| crystal | symmetry | system | functional | remark | mean atomic volume [Å³/atom] | experimental value |
|---|---|---|---|---|---|---|
| CsCdAlP2 | C2/m | - | r2SCAN | - | 28 | - |
| CuInF4 | P-43m | at 4 GPa | r2SCAN | - | 16 | - |
| Ti5Se4 | I4/m | at 7.5 GPa | SOGGA | - | 16 | - |
| W3Pt2Ni | P4/mmm | - | PET-OMat-S (machine-learned potential) | - | 15 | - |
| CoPtNi2Si4 | I4mm | I4mm order with 20% unlike pairs | PBEsol | doubtful: it relaxed to a cell whose proportions differ from the given one's by over 8% | 12 | - |
| CoCu6 | R-3 | - | HISS | - | 12 | - |
| Ge5C3 | P-4m2 | - | PBEsol | - | 15 | - |
| TaS2 | R-3m | at 4 GPa | rev-vdW-DF2 | - | 18 | TaS2 (Fmm2) at ambient pressure: volume = 35.06 Å³/atom (diffraction) |
| Cu2CaGeS2Se2 | C2 | - | r2SCAN | - | 22 | - |
| TiVO4 | Pmn21 | - | r2SCAN | - | 11 | - |
| ZrTaGeSn | P3m1 | - | PBEsol | - | 21 | - |
| MoNbCN | C2/m | - | PBEsol | - | 11 | - |
| AgCuHgGeS4 | I-4 | - | r2SCAN | - | 21 | - |
| Cr4GaTe4Se4 | F-43m | - | PBEsol | - | 21 | - |
| MgIn2Se4 | P-42m | - | MS-B86bl | - | 30 | - |
| Pd2Pt4Ge3 | Amm2 | - | PET-OMat-S (machine-learned potential) | - | 16 | - |
| Cs2AlH4F | P4/mmm | - | r2SCAN+D3(BJ) | - | 20 | - |
| beta-PbO | Pbcm | at 1 GPa | r2SCAN+rVV10 | - | 19 | PbO (Pbcm) at ambient pressure: volume = 19.30 Å³/atom (diffraction) |
| RbAgF6 | R-3 | - | r2SCAN | - | 15 | - |
| Sn4Si3Ge | P3m1 | +1.5% biaxial strain in the (0001) plane | GFN1-xTB (tight binding) | - | 28 | - |
| PtNi7Ge4 | P-3m1 | - | r2SCAN | - | 12 | - |
| PtN2O2 | R-3m | - | r2SCAN+D3(BJ) | - | 13 | - |
| NiAs-type MgTe | P63/mmc | +3% biaxial strain in the (0001) plane | HSE06 | - | 27 | unstrained MgTe (P63mc): volume = 32.42 Å³/atom (diffraction) |
| Pd5Ag2Te | I4mm | - | HSE06 | - | 17 | - |
| Sr3Ca3HfO8 | C2/m | +1% uniaxial strain along [001] | CHGNet 0.3.0 (machine-learned potential) | - | 16 | - |
| NiRh7Pd2 | C2 | +0.8% biaxial strain in the (001) plane | PET-OMat-S (machine-learned potential) | - | 14 | - |
| Nb5Al3C | P63/mcm | - | SevenNet-0 (machine-learned potential) | - | 16 | - |
| TiCoGa2 | Cmcm | - | r2SCAN | - | 14 | - |
| Cs3NaS4 | Immm | - | HSE06 | - | 35 | - |
| PbSi5Ge6 | P3m1 | at 1.5 GPa | MACE-MPA-0 (machine-learned potential) | - | 23 | - |
| Zr4ZnC2Bi | P-6m2 | +1% biaxial strain in the (10-10) plane | r2SCAN | - | 18 | - |
| AgCu4S4 | P-3m1 | - | PET-OMat-S (machine-learned potential) | - | 17 | - |